{"compound": "In3PAsSb", "space_group": "No. 156", "method": "DFT-PBE", "formation energy [eV per atom]": -0.17}
{"compound": "In3Ga3Sb2As4", "space_group": "Pm", "method": "DFT-PBEsol", "formation energy [eV per atom]": -0.16}
{"compound": "BeMg3O4", "space_group": "Cm", "method": "DFT-PBE", "mean distance from the Mg site to its 4 nearest neighbours [Å]": 1.973}
{"compound": "BaBrI", "space_group": "P3m1", "method": "PBE0@PBE", "calculated smallest direct gap [eV]": 5.732, "measured": "BaBrI (Pnma): band gap 5.58 eV (measured exciton peak)"}
{"compound": "Ga7P4Sb3", "space_group": "Cm", "method": "HSE06@PBE", "calculated smallest direct gap [eV]": 0.830}
{"compound": "SbB2P3", "space_group": "Cmcm", "method": "DFT (LDA)", "volume [Å³ per atom]": 18.5}
{"compound": "Ba8Sb4OH2", "space_group": "I4/mmm", "method": "MACE-MPA-0 (machine-learned potential)", "bulk modulus [GPa]": 28}
{"compound": "Ba2HfPbO6", "space_group": "No. 123", "method": "PET-MAD-S 1.6+D3(BJ) (machine-learned potential)", "lowest optical phonon at the zone centre (negative if imaginary) [cm⁻¹]": 81.35}